Simulation summary

| Crystal | Space group | experimental value | Theory | Remark | B0 [GPa] |
|---|---|---|---|---|---|
| ZnHgMgTe3 | Cm, No. 8 | - | SevenNet-0 (machine-learned potential) | - | 37 |
| Mg8Ag2In | Imm2 | - | DFT (PBEsol) | - | 47 |
| Lu3Li3SeS5 | Cm, No. 8 | - | PET-MAD-S 1.6 (machine-learned potential) | - | 53 |
| InNbHfC | P-3m1, No. 164 | - | SevenNet-0 (machine-learned potential) | - | 134 |
| Sb2SeTe2 | P-1, No. 2 | Sb2SeTe2 (R-3m): bulk modulus = 44 GPa (powder, high-pressure X-ray diffraction) | PET-OMAD-S+D3(BJ) (machine-learned potential) | - | 48 |
| Al2GaAsSb2 | I-4m2, No. 119 | - | DFT (PBEsol) | - | 58 |
| Ta2PbCdO7 | Imma, No. 74 | - | MACE-MPA-0+D3(BJ) (machine-learned potential) | - | 169 |
| Ni2Y2O5 | P42/m, No. 84 | - | PET-MAD-S 1.6 (machine-learned potential) | - | 168 |
| PbSnPd4Sc4 | P4/m, No. 83 | - | PET-OMat-S (machine-learned potential) | - | 93 |
| Cu7Ag3 | R-3m, No. 166 | - | PET-OMAD-S (machine-learned potential) | - | 139 |
| NiNbGe | I4/mmm, No. 139 | - | PET-OMat-S (machine-learned potential) | - | 178 |
| CuNiMg2 | Fm-3m, No. 225 | - | DFT-LDA | - | 91 |
| SrBa3O4 | Cmmm, No. 65 | - | hybrid DFT (HSE06) | - | 79 |
| PtCoMnV | P-1, No. 2 | - | DFT (r2SCAN) | doubtful | 162 |
| Bi2AuTe | R-3m, No. 166 | - | DFT (PBEsol) | doubtful: it relaxed to a cell whose proportions differ from the given one's by over 8% | 66 |
| In3Ag2 | C2/m, No. 12 | - | MACE-MPA-0 (machine-learned potential) | - | 48 |
| Cd5STeSe3 | Pm, No. 6 | - | Stillinger-Weber (force field) | - | 52 |
| gallium selenide | Fm-3m, No. 225 | GaSe (P-6m2): bulk modulus = 28.6 GPa (the Reuss average, which is a lower bound, from measured elastic constants) | GAM | - | 40 |
| Ag5Se2S | Imm2, No. 44 | - | PET-OMAD-S (machine-learned potential) | - | 47 |
| Nb3W13 | Amm2 | - | MACE-MPA-0 (machine-learned potential) | - | 337 |
| Ga4In3AlP6Sb2 | Pm, No. 6 | - | PET-OMat-S (machine-learned potential) | - | 59 |
| Ti7VC4 | R3m | - | PET-OMat-S (machine-learned potential) | - | 140 |
| NbLa6O12 | R-3, No. 148 | - | MACE-MPA-0 (machine-learned potential) | - | 109 |
| FeCd4OSe4 | I-4, No. 82 | - | CHGNet 0.3.0 (machine-learned potential) | - | 50 |
| AuAg4Al | Cmmm | - | DFT (PBEsol) | - | 128 |
| Al6AgSr | P4/mmm, No. 123 | - | DFT (PBEsol) | - | 66 |
| YLiS2 | I41/amd, No. 141 | - | DFT (r2SCAN) | - | 58 |
| GaPd8Ge2 | Immm, No. 71 | - | DFT (PBEsol) | - | 180 |
| HfAuIn | I4/mmm | - | DFT (PBEsol) | - | 102 |
| PdKH | Cmcm, No. 63 | - | MACE-MPA-0 (machine-learned potential) | - | 17 |
| Ca2TeCl2 | P-3m1, No. 164 | - | DFT-LDA | - | 47 |
| WVTi | P4/nmm, No. 129 | - | DFT (PBEsol) | - | 181 |